Calculated properties

BiSbSTe₂ (R3m, No. 160), isolated sheet, 3L / r2SCAN+rVV10 / calculated band gap Eg: 0.40 eV
zirconium platinum germanide (ZrPtGe) (F4̄3m, No. 216) / HSE06@PBE / calculated band gap Eg: 1.44 eV
Co, (0001) surface slab, ca. 14 Å thick / PBEsol / calculated band gap Eg: 0.00 eV
WSSe (R3m, No. 160) / HSE06 / calculated band gap Eg: 1.35 eV [lab value: WSSe (R3m): optical gap 1.84 eV (film, 1 layer, photoluminescence band centre)]
alpha-Ga2O3 (R-3c), (10-11) surface, 8.4 Å film / HSE06@PBE / calculated band gap Eg: 3.39 eV [lab value: bulk Ga2O3 (α, corundum, R-3c): band gap 5.1 eV]
lithium aluminum fluoride (LiAlF₄) (P4̄3m, No. 215) / HSE06@PBE / calculated band gap Eg: 9.38 eV
Mg2CdSe2S (Cmc21) / HSE06@PBE / calculated band gap Eg: 3.04 eV
Cd2Zn2SeS3 (Fmm2) / HSE06@PBE / calculated band gap Eg: 2.23 eV
SiGe (R-3m), (11-20) surface, 7.9 Å film, hydrogen-capped / LDA / calculated band gap Eg: 1.08 eV [lab value: Si0.5Ge0.5 (alloy, amorphous): optical gap 1.45 eV (film, hydrogenated a-Si,Ge:H, about 50 at.% Ge, glow discharge, Tauc plot)]
FePdNi intermetallic (Imm2, No. 44), (010) face, 8.8 Å thick / LDA / calculated band gap Eg: 0.00 eV
h-ScN (P6₃/mmc, No. 194), (112̄0) face, 9.2 Å thick / LAK / calculated band gap Eg: 1.21 eV [lab value: bulk ScN (Fm-3m): band gap 0.9 eV]
ordered Mg₀.₂₅Cd₀.₇₅O (Amm2, No. 38) / LDA (remark: doubtful: the gap is so narrow that the bands may be crossed or inverted) / calculated band gap Eg: 0.13 eV
Fe, (111) surface slab, approximately 8 Å thick, with Co on the outermost Fe sites / PBEsol / calculated band gap Eg: 0.00 eV
CsReN2F2 (C2/c) / PBE / calculated band gap Eg: 1.14 eV
WSn₂ intermetallic (P6₂22, No. 180), (0001) face, 15.0 Å thick / PBE / calculated band gap Eg: 0.00 eV
hexagonal-diamond Ge (P6₃/mmc, No. 194), (112̄0) face, hydrogen-terminated film, 6.0 Å thick / PBEsol / calculated band gap Eg: 1.89 eV